Calculated properties

CCl<sub>2</sub>F<sub>2</sub> (Fdd2, no. 43) / PET-MAD-S 1.6+D3(BJ) (machine-learned potential) / volume per atom: 19.6 A^3/atom
In<sub>2</sub>RuAlO<sub>6</sub> (R-3, no. 148), constrained to the Bi<sub>2</sub>RuAlO<sub>6</sub> lattice / WC / magnetic moment per atom: 0.10 μB per atom
Sn5S2SeTe2 (C2/m) / r²SCAN / volume per atom: 28.0 A^3/atom
MoMn<sub>2</sub>Al<sub>5</sub> (I4/mmm, no. 139) / v2-sregTM / D(E) averaged from about 0.2 eV below to about 0.2 eV above E<sub>F</sub>: 0.508 states/eV per atom / spin polarization near E<sub>F</sub>: 4.40 % / maximum site-projected spin moment: 2.185 μ_B
SnTe<sub>3</sub> (P4/nmm, no. 129) / LDA / volume per atom: 30.8 A^3/atom
C<sub>13</sub>H<sub>12</sub>N<sub>2</sub>O<sub>2</sub> (P-1, no. 2), at 3 GPa / HSE06+D3(BJ) / volume per atom: 7.9 A^3/atom [measured: C13H12N2O2 (P-1) at ambient pressure: volume 10.06 Å³/atom (298 K, diffraction)]
InAl<sub>4</sub>As<sub>4</sub>Sb (I-4m2, no. 119) / PET-OMat-S (machine-learned potential) / formation enthalpy: -0.34 eV/atom
Cs2KYBr6 (Fm-3m, cubic), (001) plane strained biaxially by +3.6%, remaining dimensions unchanged / evGW0@PBEsol / calculated bandgap energy: 6.71 eV
GaAl2B2As5 (R3m) / PET-MAD-S 1.6 (machine-learned potential) / formation enthalpy: -0.19 eV/atom
Ta2CrMn3 (R-3m), spins 120° order / WC / maximum site-projected spin moment: 0.026 μ_B
tetradymite-type Sb<sub>2</sub>SeTe<sub>2</sub> / PET-OMAD-S+D3(BJ) (machine-learned potential) / formation enthalpy: -0.18 eV/atom
Ga<sub>3</sub>PAs<sub>2</sub> (I-4m2, no. 119), constrained to the In<sub>3</sub>PAs<sub>2</sub> lattice / GFN1-xTB (tight binding) / B<sub>0</sub>: 27 GPa